Sc₂ZrRu₃Si₃ in Amm2, no. 38; HSE; DOS near EF (about ±0.2 eV): 0.180 states/eV per atom
Zn₄Ag₃ in I4/mmm, no. 139; GGA-PBEsol; DOS near EF (about ±0.2 eV): 0.255 states/eV per atom
TiZr2Al in I4/mmm; r²SCAN; DOS near EF (about ±0.2 eV): 0.891 states/eV per atom; Fermi-surface average of vF: 3.103 10⁵ m/s; Drude plasma energy ħω_p averaged over directions: 3.758 eV; in-plane Drude plasma frequency: 4.214 eV; Drude plasma frequency for light polarized along c: 2.618 eV; direction-averaged ρλ: 13.25 10⁻¹⁶ Ω m²
SrGa₃Si in I4mm, no. 107, in the SrAl₃Si lattice; GGA-PBEsol (remark: doubtful); DOS near EF (about ±0.2 eV): 0.327 states/eV per atom
NbB2 in I41/amd; vdW-DF3-opt2; DOS near EF (about ±0.2 eV): 0.338 states/eV per atom
LaIrAl₆ in P4/mmm, no. 123; GGA-PBEsol; DOS near EF (about ±0.2 eV): 0.362 states/eV per atom; isotropic shear modulus μ (Hill approximation): 52.92 GPa; Hill-averaged Young's modulus: 134.2 GPa; second-order elastic constant C11: 170.0 GPa; second-order elastic constant C12: 55.27 GPa; second-order elastic constant C13: 64.74 GPa
LuCoC₂ in Amm2, no. 38, [001], [010] shear strain component = +0.75%; r2SCAN+SOC; DOS near EF (about ±0.2 eV): 0.359 states/eV per atom; E(ε) − E(0): 0.297 meV/atom; shear stress component: 1.133 GPa
HfZrSnTe₆ in P312, no. 149; optB88-vdW; DOS near EF (about ±0.2 eV): 0.690 states/eV per atom
HfTi₃Mo₂Pt₂ in I4mm, no. 107, (110) biaxial strain, ε = +2.4%; GGA-PBEsol; DOS near EF (about ±0.2 eV): 0.640 states/eV per atom; E(ε) − E(0): 14.31 meV/atom; mean biaxial stress (tension positive): 6.101 GPa
ZrTa2W3 in P2/m, on the lattice of TiTa2W3; r²SCAN; DOS near EF (about ±0.2 eV): 0.921 states/eV per atom; Drude plasma energy ħω_p averaged over directions: 6.792 eV; direction-averaged ρλ: 6.631 10⁻¹⁶ Ω m²
body-centered cubic tungsten, uniaxial [110] strain of +0.75%; r²SCAN; DOS near EF (about ±0.2 eV): 0.399 states/eV per atom; Fermi-surface average of vF: 8.490 10⁵ m/s; Drude plasma energy ħω_p averaged over directions: 7.478 eV; direction-averaged ρλ: 8.905 10⁻¹⁶ Ω m²; E(ε) − E(0): 0.966 meV/atom; uniaxial normal stress (compression negative): 2.651 GPa [experiment: W (Im-3m): product of resistivity and mean free path 10.1 10⁻¹⁶ Ω m² (film, by Fuchs' model, Fuchs-Sondheimer fit of resistivity against thickness); unstrained W (Im-3m): plasma energy 7 eV (infrared surface-wave interferometry)]
copper gallium selenide in P3m1, no. 156; rev-vdW-DF2; DOS near EF (about ±0.2 eV): 0.206 states/eV per atom; Fermi-surface average of vF: 2.492 10⁵ m/s